Computed values

r2SCAN run on CaGaSn in P6_3/mmc finished: shear modulus = 33 GPa, Young's modulus = 81 GPa
PBEsol run on Sc4Zn (20-3) surface in C2/m finished: surface energy = 1.33 J/m2
an independent-particle absorption spectrum (r2SCAN, shifted to HSE06's gap) run on InAsSe in Pnma finished: photon energy at which absorption reaches 1 per μm = 1.23 eV, long-wave birefringence by independent particles = 0.069, spread of the onset of absorption between polarisations = 0.43 eV, long-wave refractive index by independent particles = 3.29, electronic permittivity by independent particles = 10.79, limiting solar efficiency of a film 50 nm thick = 14.8 %
HSE06 run on Ag2CdSiS4 in I-4, temperature: 300 finished: lattice thermal conductivity along c at 300 K by the Boltzmann equation in HSE06 = 0.70 W/(m K)
HSE06+D3 run on ordered HgTe0.8Se0.2 in R3m finished: formation energy = -0.20 eV/atom
AMSET without the carriers' screening of phonons (r2SCAN's bands fitted to HSE06's, with spin-orbit coupling) run on chalcopyrite MgSiAs2 in I-42d finished: mobility of electrons at 600 K by AMSET = 113 cm²/(V s), peak power factor with electrons at 600 K by AMSET = 22.1 μW/(cm K²), Seebeck coefficient with 10¹⁹ electrons per cm³ at 600 K by AMSET = -265 μV/K, peak figure of merit with electrons at 600 K for an assumed lattice = 0.48, mobility of electrons at 600 K by AMSET along the second-best axis = 116 cm²/(V s), rate at which polar phonons scatter electrons in the pure crystal at 600 K = 40.3 per ps
r2SCAN run on NaY(SeO3)2 in Pna2_1 finished: bulk modulus = 40 GPa
r2SCAN run on CaTi(BO3)2 in R-3 finished: lattice thermal conductivity along a at 300 K by the Boltzmann equation in r2SCAN = 10.31 W/(m K), lattice thermal conductivity along b at 300 K by the Boltzmann equation in r2SCAN = 10.31 W/(m K), lattice thermal conductivity along c at 300 K by the Boltzmann equation in r2SCAN = 6.15 W/(m K), free path beyond which half of the heat is carried at 300 K by the Boltzmann equation in r2SCAN = 22.5 nm, mean lattice thermal conductivity with one isotope of each element at 300 K by the Boltzmann equation in r2SCAN = 9.05 W/(m K), share of the heat-carrying phonons' scattering that is by four-phonon collisions at 300 K by the Boltzmann equation in r2SCAN = 5.0 %
r2SCAN run on Y2SbSe in R-3m finished: formation energy = -1.71 eV/atom
rev-vdW-DF2 run on Cu2ZrTe3 in C2/m finished: formation energy = -0.50 eV/atom
PBEsol run on Hf4TiN4 in I4/m, (100) surface finished: surface energy = 2.35 J/m2
r2SCAN+rVV10 with independent particles and HSE06's gap run on CuAu-I ordered InGaAs2 in P-4m2 finished: spread of the onset of absorption between polarisations = 0.21 eV, electronic permittivity by independent particles = 11.48, limiting solar efficiency of a film 500 nm thick = 21.4 %, absorption coefficient at 589 nm = 8.23 per μm
HSE06+D3 run on Sb2S3 in R-3m finished: highest vibration at Γ, without the longitudinal shift, in HSE06 = 307 cm⁻¹, share of the strongest infrared line in the strength of all, in HSE06 = 93 %, strength of the strongest infrared line in HSE06 = 6200 km/mol per formula unit, strength per volume of all the infrared lines in HSE06 = 57.77 km/mol per Å³, frequency of the strongest infrared line in HSE06 = 85 cm⁻¹
r2SCAN+rVV10 run on LiSiBO4 in I-4 finished: shear modulus = 77 GPa, Young's modulus = 185 GPa
r2SCAN, on the structure from HSE06, of the electrons alone, at long wavelengths run on Sr2Bi4Ti5O18 in P1 finished: refractive index in r2SCAN = 2.383, birefringence in r2SCAN = 0.088
r2SCAN+rVV10 run on SiSe in Pnma finished: density = 3.63 g/cm³, energy above competing phases = 48 meV/atom, cohesive energy = 4.09 eV/atom
r2SCAN run on Zn2GeS4 in I-42m finished: electronic permittivity = 5.45, lowest optical vibration at Γ = 103 cm⁻¹, highest vibration at Γ, with the longitudinal shift = 412 cm⁻¹, largest principal static permittivity = 8.79
r2SCAN run on Er5Zr3N8 in R-3m finished: resistivity at 300 K of a square wire 8 nm wide in r2SCAN, with any correction for spin-orbit coupling = 33.1 μΩ cm, Drude lifetime of the electrons at 300 K in r2SCAN, with any correction for spin-orbit coupling = 10.2 fs, phonon-limited resistivity at 77 K by Ziman's formula = 1.03 μΩ cm, plasma energy in r2SCAN, with any correction for spin-orbit coupling = 5.71 eV, rise of the phonon-limited resistivity with temperature at 300 K in r2SCAN, with any correction for spin-orbit coupling = 0.465 % per K, ratio of the highest to the lowest resistivity by direction in r2SCAN, with any correction for spin-orbit coupling = 1.01
an independent-particle absorption spectrum (r2SCAN, shifted to HSE06's gap) run on ZrSnO4 in Cmmm finished: calculated height of the onset of absorption above the band gap = 0.71 eV, birefringence at 589 nm = 0.120, refractive index at 589 nm = 2.03
r2SCAN run on Li5AlO4 in Pmmn finished: lattice thermal conductivity in its best direction at 300 K by the Boltzmann equation in r2SCAN = 10.35 W/(m K)
strained cells' stresses (r2SCAN+rVV10) run on Sc4C3 in I-43d finished: longitudinal modulus, as AMSET was given it = 221 GPa
r2SCAN run on DyNi4As2 in P4_2/mnm (remark: 4f levels left out) finished: calculated band gap = 0.00 eV
HSE06 run on double perovskite Sr2InTaO6 finished: calculated least direct gap = 6.01 eV; vs experiment: band gap = 3.84 eV (powder, diffuse reflectance)
r2SCAN run on LiZn3Ga (010) surface in P2_1/m finished: work function = 4.25 eV
r2SCAN run on MnCu in P4/mmm finished: largest atomic moment = 3.92 μB, magnetisation = 0.00 T, size of the spin polarisation at Fermi level = 0.00 %, lead of parallel spins over the best other order = -20 meV per magnetic atom
r2SCAN run on Li7NbO6 in P1 finished: formation energy = -2.34 eV/atom
HSE06, on the structure from r2SCAN+U run on Mg5VO6 in C2/m finished: electronic permittivity = 3.25
ensemble Monte Carlo (on r2SCAN's valleys corrected by HSE06) run on ZnBe2Se3 in Imm2, bands: hse06, direction: fastest, kelvin: 300, field: 100, length: 50 finished: maximum drift velocity of electrons = 1.39 10⁷ cm/s, field at which electrons reach 90% of their maximum velocity = 95 kV/cm, fall of the electrons' velocity between the field of its maximum and twice that field = 14 %, drift velocity of electrons at 100 kV/cm = 1.27 10⁷ cm/s, mean energy of electrons at 100 kV/cm = 0.117 eV, mean velocity of electrons over their first 50 nm at 100 kV/cm = 1.26 10⁷ cm/s
Boltzmann equation in r2SCAN run on BeZnSn2As4 in I-4 finished: share of the lattice thermal conductivity that is tunnelling between modes at 300 K by the Boltzmann equation in r2SCAN = 0.26 %, ratio of the best direction's lattice thermal conductivity to the worst's at 300 K by the Boltzmann equation in r2SCAN = 1.16, lattice thermal conductivity in its worst direction at 300 K by the Boltzmann equation in r2SCAN = 16.66 W/(m K), mean width of the phonons, as a share of their frequency, at 300 K by the Boltzmann equation in r2SCAN = 0.44 %, mean lattice thermal conductivity in r2SCAN at 300 K = 18.4 W/(m K)
r2SCAN run on MnMo2S4 in C2/m finished: bulk modulus = 88 GPa
Boltzmann equation in r2SCAN, with Cd's mass set to 65.4 run on Cu2CdGeS4 in I-42m, temperature: 300, mass of: Cd, mass: 65.4 finished: share of the lattice thermal conductivity that is tunnelling between modes at 300 K by the Boltzmann equation in r2SCAN, with one element's mass changed = 2.51 %, share of the heat-carrying phonons' scattering that is by four-phonon collisions at 300 K by the Boltzmann equation in r2SCAN, with one element's mass changed = 19.4 %, free path beyond which half of the heat is carried at 300 K by the Boltzmann equation in r2SCAN, with one element's mass changed = 114.8 nm, lattice thermal conductivity along a at 300 K by the Boltzmann equation in r2SCAN, with one element's mass changed = 6.09 W/(m K), lattice thermal conductivity along b at 300 K by the Boltzmann equation in r2SCAN, with one element's mass changed = 6.09 W/(m K), lattice thermal conductivity along c at 300 K by the Boltzmann equation in r2SCAN, with one element's mass changed = 5.07 W/(m K)
PBEsol run on InZr2Te4 in P2/m finished: bulk modulus = 28 GPa